Formula & Space group & Case & Method & Energy of formation [eV per atom] & observed \\
\hline
Li$_2$CaPb intermetallic & Fm$\bar{3}$m, No. 225 & - & r2SCAN+rVV10 & -0.52 & - \\
gadolinium yttrium fluoride (GdYF$_6$) & Pmc2$_1$, No. 26 & - & r2SCAN & -4.45 & - \\
AuGaTe2 & I-42d & - & r2SCAN & -0.27 & - \\
titanium niobium osmium boride (TiNbOsB$_2$) & Pnnm, No. 58 & - & r2SCAN & -0.81 & - \\
niobium rhodium germanide (NbRhGe) & Pnma, No. 62 & - & PBE & -0.62 & - \\
sodium hexafluorozirconate & P312, No. 149 & - & r2SCAN0 & -3.69 & - \\
iron nickel silicide (FeNiSi$_2$) & Fm$\bar{3}$m, No. 225 & nonmagnetic calculation & r2SCAN & -0.12 & - \\
rubidium molybdate & R3m, No. 160 & - & r2SCANh & -2.10 & Rb2MoO4 (C2/m): formation enthalpy = -1493.7 kJ/mol \\
magnesium tin fluoride (MgSn$_2$F$_6$) & Pnnm, No. 58 & - & PBE & -2.67 & - \\
tin thiohypodiphosphate & R$\bar{3}$, No. 148 & - & r2SCAN+rVV10 & -0.36 & - \\
MgRh6As4 & P-6m2 & - & r2SCAN & -0.58 & - \\
TiBO3 & C2/c & - & r2SCAN+U & -2.96 & - \\
PaGe3 & Pm-3m & - & r2SCAN & -0.41 & - \\
strontium hafnate & R$\bar{3}$c, No. 167 & - & r2SCAN & -3.65 & SrHfO3 (Pnma): formation enthalpy = -1784 kJ/mol (298 K, Kubaschewski's thermochemical tables) \\
LiNi2FeO4 & I-4m2 & - & r2SCAN+U & -1.56 & - \\
silver bismuth sulfide & R$\bar{3}$m, No. 166 & - & r2SCAN & -0.31 & AgBiS2 (phase not stated): formation enthalpy = -118.6 kJ/mol (298 K, EMF) \\